When W<sub>3</sub>NbS<sub>7</sub>Se (space group P3m1, No. 156) (-1% [1-100] uniaxial strain) is calculated with GFN1-xTB (tight binding), the average DOS within approximately ±0.4 eV of the Fermi level is 0.267 states/eV per atom, the energy relative to the unstrained structure is 0.893 meV atom⁻¹ and the axial stress under uniaxial loading (tensile positive) is -1.749 GPa.
When WReSe<sub>4</sub> (tungsten rhenium selenide) (space group P2<sub>1</sub>/m, No. 11) is calculated with MS2, the average DOS within approximately ±0.4 eV of the Fermi level is 0.304 states/eV per atom.
When WGeSi (space group Cm, No. 8) (+1.6% strain along [001], no Poisson relaxation) is calculated with r²SCAN, the average DOS within approximately ±0.4 eV of the Fermi level is 0.162 states/eV per atom.
When NbTiSi<sub>4</sub> (niobium titanium silicide) (space group C2/m, No. 12) ((001) plane strained biaxially by -0.75%) is calculated with r²SCAN, the average DOS within approximately ±0.4 eV of the Fermi level is 0.361 states/eV per atom, the energy relative to the unstrained structure is 1.417 meV atom⁻¹ and the half-trace of the in-plane stress tensor (compression negative) is -1.974 GPa.
When Hf2CrN3 (space group C2/m) (C2/m order) is calculated with r²SCAN, the average DOS within approximately ±0.4 eV of the Fermi level is 0.430 states/eV per atom, the spin polarization near E<sub>F</sub> is 14.20 % and the largest single-site spin moment (m<sub>max</sub>) is 2.249 μ_B.
When H<sub>2</sub>MnFeO<sub>4</sub> (space group Pmc2<sub>1</sub>, No. 26) is calculated with GGA-PBEsol, the average DOS within approximately ±0.4 eV of the Fermi level is 0.401 states/eV per atom, the spin polarization near E<sub>F</sub> is -51.08 % and the largest single-site spin moment (m<sub>max</sub>) is 3.479 μ_B.
We ran PW91 on chromium(III) nitride (space group I4/mmm, No. 139) and found that its average DOS within approximately ±0.4 eV of the Fermi level is 0.447 states/eV per atom and its largest single-site spin moment (m<sub>max</sub>) is 2.273 μ_B. Experiment gives CrN (phase not stated) an ordered moment of 2.36 μB (for Cr, 4.2 K, low-temperature distorted phase, neutron diffraction).
When LaMn<sub>2</sub>Ge<sub>2</sub> (lanthanum manganese germanide) (space group I4/mmm, No. 139) (ferromagnetically ordered) is calculated with GGA-PBE, the average DOS within approximately ±0.4 eV of the Fermi level is 0.663 states/eV per atom, the spin polarization near E<sub>F</sub> is -23.05 % and the largest single-site spin moment (m<sub>max</sub>) is 1.996 μ_B. As measured, LaMn2Ge2 (I4/mmm) has an ordered moment of 3 μB (for Mn, 2 K, neutron diffraction).
We ran optB88-vdW on BSCCO-2212 (Cu<sub>2</sub>CaSr<sub>2</sub>Bi<sub>2</sub>O<sub>8</sub>) (space group I4/mmm, No. 139) (remark: doubtful) and found that its average DOS within approximately ±0.4 eV of the Fermi level is 0.164 states/eV per atom.
When Mo<sub>2</sub>SiGe<sub>3</sub> (space group Pm, No. 6) (under an applied pressure of 5 GPa) is calculated with GGA-PBEsol, the average DOS within approximately ±0.4 eV of the Fermi level is 0.129 states/eV per atom.
When Na<sub>2</sub>ScTa<sub>2</sub>O<sub>8</sub> (sodium scandium tantalum oxide) (space group P4/mmm, No. 123) is calculated with GGA-PBE, the average DOS within approximately ±0.4 eV of the Fermi level is 0.332 states/eV per atom.
We ran r²SCAN+D3(BJ) on intermetallic Au<sub>4</sub>In<sub>7</sub>Sn (space group P-43m, No. 215) and found that its average DOS within approximately ±0.4 eV of the Fermi level is 0.334 states/eV per atom.
We ran DFT-LDA on MoSeO6 (space group Pmn21) (remark: doubtful) and found that its average DOS within approximately ±0.4 eV of the Fermi level is 0.182 states/eV per atom.
We ran GGA-PBE on NaLiVO<sub>2</sub> (sodium lithium vanadium oxide) (space group Cm, No. 8) (-0.75% [010] uniaxial strain) and found that its average DOS within approximately ±0.4 eV of the Fermi level is 0.436 states/eV per atom, its largest single-site spin moment (m<sub>max</sub>) is 1.775 μ_B, its energy relative to the unstrained structure is 0.426 meV atom⁻¹ and its axial stress under uniaxial loading (tensile positive) is -1.268 GPa.
When W2MoReSe8 (space group Pm) is calculated with PBE+D3(BJ), the average DOS within approximately ±0.4 eV of the Fermi level is 0.300 states/eV per atom.
We ran revTPSS on intermetallic Ta<sub>2</sub>NbCo<sub>9</sub> (space group P-3m1, No. 164) (under an applied pressure of 10 GPa) and found that its average DOS within approximately ±0.4 eV of the Fermi level is 0.882 states/eV per atom.
When W<sub>3</sub>HfS<sub>8</sub> (tungsten hafnium sulfide) (space group P-6m2, No. 187) ((0001) plane strained biaxially by -3%) is calculated with vdW-DF-cx, the average DOS within approximately ±0.4 eV of the Fermi level is 0.129 states/eV per atom.
When intermetallic IrAl (space group R-3m, No. 166) is calculated with r²SCAN, the average DOS within approximately ±0.4 eV of the Fermi level is 0.466 states/eV per atom.
We ran rSCAN on Mn<sub>3</sub>AlC (manganese aluminum carbide) (space group Pm-3m, No. 221) (magnetic moments reversed on every other (111) plane) and found that its average DOS within approximately ±0.4 eV of the Fermi level is 0.707 states/eV per atom and its largest single-site spin moment (m<sub>max</sub>) is 1.974 μ_B. Experiment gives Mn3AlC (perovskite type, Pm-3m) an ordered moment of 1.25 μB (for Mn).
We ran r²SCAN on Si<sub>2</sub>CGe (space group Cm, No. 8) (+1% [100] uniaxial strain) and found that its average DOS within approximately ±0.4 eV of the Fermi level is 0.168 states/eV per atom, its energy relative to the unstrained structure is 0.882 meV atom⁻¹ and its axial stress under uniaxial loading (tensile positive) is 1.993 GPa.
When NbWO4 (space group Pmn21) (+4.5% shear strain between [100] and [001]) is calculated with GGA-PBEsol, the average DOS within approximately ±0.4 eV of the Fermi level is 0.417 states/eV per atom, the energy relative to the unstrained structure is 8.312 meV atom⁻¹ and the shear stress component is 5.215 GPa.
When NiCo2S4 (space group Fd-3m) (+1.6% uniaxial strain along [110]) is calculated with GGA-PBEsol, the average DOS within approximately ±0.4 eV of the Fermi level is 0.522 states/eV per atom, the energy relative to the unstrained structure is 1.556 meV atom⁻¹ and the axial stress under uniaxial loading (tensile positive) is 2.430 GPa.
We ran PBE+D3(BJ) on VTa<sub>3</sub>S<sub>7</sub>Se (space group P3m1, No. 156) (keeping the Ta<sub>3</sub>NbS<sub>7</sub>Se lattice) and found that its average DOS within approximately ±0.4 eV of the Fermi level is 0.628 states/eV per atom, its spin polarization near E<sub>F</sub> is -8.72 % and its largest single-site spin moment (m<sub>max</sub>) is 0.677 μ_B.
We ran PBE+D3(BJ) on TaW<sub>2</sub>MoSe<sub>8</sub> (tantalum tungsten molybdenum selenide) (space group P-6m2, No. 187) and found that its average DOS within approximately ±0.4 eV of the Fermi level is 0.201 states/eV per atom.